Simulation summary

## CdZn3O4 (Pm), point defect Mg_Zn (site 2 of 3), 1 in 12
GW (G0W0@r2SCAN) results
calculated largest E_g near the Fermi energy: 1.746 eV
calculated ε(lowest unoccupied) − ε(highest occupied): 1.746 eV
measured: CdZn3O4 (alloy, P63mc): band gap = 2.46 eV (film, near-band-edge luminescence)

## CdZn5SeTe5 (Cm), point defect v_Te (q = 0) (site 2 of 5), 36-atom cell
EV93 results
calculated largest E_g near the Fermi energy: 1.305 eV
calculated ε(lowest unoccupied) − ε(highest occupied): 1.305 eV

## RbKAuP (Ama2), point defect Si_P, 1 in 8
LC-ωPBE results
calculated largest E_g near the Fermi energy: 5.263 eV
calculated ε(lowest unoccupied) − ε(highest occupied): 5.263 eV
total spin moment per cell: 1 μB
largest local spin magnetic moment μ_spin: 0.246 μB

## Rb3KAg2Sb2 (Pm), point defect Na_K, 1 in 4
B3PW91 results
calculated largest E_g near the Fermi energy: 2.149 eV
calculated ε(lowest unoccupied) − ε(highest occupied): 2.149 eV

## Mg2ZnO3 (Cmmm), point defect Cd_Mg (site 1 of 3), 1 in 16
DD-PBE0 results
calculated largest E_g near the Fermi energy: 4.847 eV
calculated ε(lowest unoccupied) − ε(highest occupied): 4.847 eV

## AlB4N5 (Imm2), point defect Al_B (q = 0) (site 2 of 2), 50-atom cell
HSE results
calculated largest E_g near the Fermi energy: 4.617 eV
calculated ε(lowest unoccupied) − ε(highest occupied): 4.617 eV

## rocksalt MgSe, vanadium substitutional on Mg, 1 in 16
HSEsol results
calculated largest E_g near the Fermi energy: 2.320 eV
calculated ε(lowest unoccupied) − ε(highest occupied): 2.320 eV
total spin moment per cell: 3 μB
largest local spin magnetic moment μ_spin: 2.653 μB
measured: undoped MgSe (zinc blende, F-43m): band gap = 4.05 eV (300 K)

## scheelite ZrGeO4
MN12-L results
calculated largest E_g near the Fermi energy: 4.886 eV
calculated ε(lowest unoccupied) − ε(highest occupied): 4.886 eV

## Ca3TeO6 (P21/c)
r²SCAN results
calculated largest E_g near the Fermi energy: 4.346 eV
calculated ε(lowest unoccupied) − ε(highest occupied): 4.346 eV

## Na2Li2HfO4 (C2/m), point defect v_O (q = 0) (4-fold site), 27-atom cell
DSH results
calculated largest E_g near the Fermi energy: 4.082 eV
calculated ε(lowest unoccupied) − ε(highest occupied): 2.435 eV

## YInO3 (P63cm), Ni substituting for In, 1 in 6
r2SCAN+rVV10 results
calculated largest E_g near the Fermi energy: 1.060 eV
calculated ε(lowest unoccupied) − ε(highest occupied): 0.727 eV
measured: undoped YInO3 (P63cm): band gap = 3.8 eV (powder, diffuse reflectance edge)

## cubic Gd2O3
HSE results
calculated largest E_g near the Fermi energy: 5.009 eV
calculated ε(lowest unoccupied) − ε(highest occupied): 5.009 eV
largest local spin magnetic moment μ_spin: 6.937 μB
measured: band gap = 5.3 eV (bixbyite)

## BaMnCO3F2 (P63/m), point defect v_Ba (q = 0), 48-atom cell
GAM results
remark: doubtful: the cell's symmetry or starting geometry may have kept it from a lower structure
calculated largest E_g near the Fermi energy: 2.865 eV
calculated ε(lowest unoccupied) − ε(highest occupied): 0.000 eV

## CsNa5Bi2 (P3m1), point defect v_Na (q = 0) (next to 4 Bi, 1 Cs and 6 Na), 32-atom cell
revPBE0 results
remark: doubtful
calculated largest E_g near the Fermi energy: 0.640 eV
calculated ε(lowest unoccupied) − ε(highest occupied): 0.640 eV

## CsO4Br (I41/amd)
LDA results
calculated largest E_g near the Fermi energy: 3.535 eV
calculated ε(lowest unoccupied) − ε(highest occupied): 3.535 eV

## Ga2AlN3 (P-4m2), neutral Ga vacancy (site 3 of 3), 48-atom cell
OFR2 results
calculated largest E_g near the Fermi energy: 0.811 eV
calculated ε(lowest unoccupied) − ε(highest occupied): 0.000 eV
measured: Ga2AlN3 (alloy, P63mc): band gap = 4.09 eV (film, photoluminescence peak)

## K2CdN12 (C2/m), neutral Cd interstitial, 45-atom cell
DD-r2SCANH results
calculated largest E_g near the Fermi energy: 5.303 eV
calculated ε(lowest unoccupied) − ε(highest occupied): 5.303 eV

## TaCoCuAl (F-43m)
PBEsol0 results
calculated largest E_g near the Fermi energy: 1.075 eV
calculated ε(lowest unoccupied) − ε(highest occupied): 1.075 eV

## Al6P2As3Sb (P3m1), point defect S_As (site 3 of 3), 1 in 9
HSE results
remark: doubtful
calculated largest E_g near the Fermi energy: 0.890 eV

## Ba2Nb2O7 (P21)
vdW-DF-cx results
calculated largest E_g near the Fermi energy: 2.819 eV
calculated ε(lowest unoccupied) − ε(highest occupied): 2.819 eV

## CaMgTi2O6 (R3), point defect v_Ca (q = 0), 40-atom cell
DD-RSH-CAM results
remark: doubtful
calculated largest E_g near the Fermi energy: 3.054 eV

## LiAuP2 (C2/m), point defect Hg_Au, 1 in 12
r2SCAN+SOC results
calculated largest E_g near the Fermi energy: 0.346 eV
calculated ε(lowest unoccupied) − ε(highest occupied): 0.000 eV

## BaSn2O3 (C2/c), point defect S_O (site 2 of 2), 1 in 18
r2SCAN+D3(BJ) results
calculated largest E_g near the Fermi energy: 1.325 eV
calculated ε(lowest unoccupied) − ε(highest occupied): 1.325 eV

## BaSO4 (Pnma), neutral O vacancy (site 2 of 3), 48-atom cell
GW (G0W0@r2SCAN) results
calculated largest E_g near the Fermi energy: 7.917 eV
calculated ε(lowest unoccupied) − ε(highest occupied): 7.917 eV